First-principles data

Experiment gives Cs2AgBiBr6 (Fm-3m) a smallest direct gap of 2.5 eV (film, optical absorption).
Task: estimate the TPSS result for Cs2AgBiBr6 (Fm-3m).
Answer: calculated smallest direct gap 2.412 eV

Q: What does r²SCAN give for Mg2ZrPbO6 (R3)?
A: The calculated smallest direct gap is 2.879 eV.

Task: estimate the HSE result for Cu2HgSnSeS2Te (Cm) (remark: doubtful).
Answer: calculated smallest direct gap 0.498 eV

Task: estimate the HSE result for Sn3Sc2Se3Te3 (C2/m) (remark: doubtful: the gap is so narrow that the bands may be crossed or inverted).
Answer: calculated smallest direct gap 0.688 eV

Q: What does rVV10 give for Sc3Ga2N5 (I-4m2)?
A: The calculated smallest direct gap is 2.073 eV.

Q: What does DD-r2SCANH give for HgZn3Se4 (I-42m)?
A: The calculated smallest direct gap is 1.731 eV.

Q: What does DFT-LDA give for Sb2Te3 (P-3m1) (+2% axial strain in the [1-100] direction)?
A: The calculated smallest direct gap is 0.186 eV.

Task: estimate the GLLB-SC result for ZnHfN2 (I41/amd).
Answer: calculated smallest direct gap 2.556 eV

Task: estimate the optB88-vdW result for Ge2ZrF8 (C2/m) (+0.5% axial strain in the [010] direction).
Answer: calculated smallest direct gap 4.415 eV

Task: estimate the RS-DDH result for C7H8N4S (P21).
Answer: calculated smallest direct gap 5.149 eV

Q: What does HSE give for Rb2PbTe2 (Ibam) (+0.75% biaxial strain in the (001) plane)?
A: The calculated smallest direct gap is 1.993 eV, the hole mass (harmonic mean over directions) is 1.503 m_e, the energy relative to the unstrained cell is 0.405 meV/atom and the mean in-plane stress, positive in tension is 0.191 GPa.

Experimentally, BaSiN2 (Cmce) has a band gap of 4.1 eV (powder, diffuse reflectance).
Q: What does HSE give for BaSiN2 (I-42d)?
A: The calculated smallest direct gap is 3.652 eV.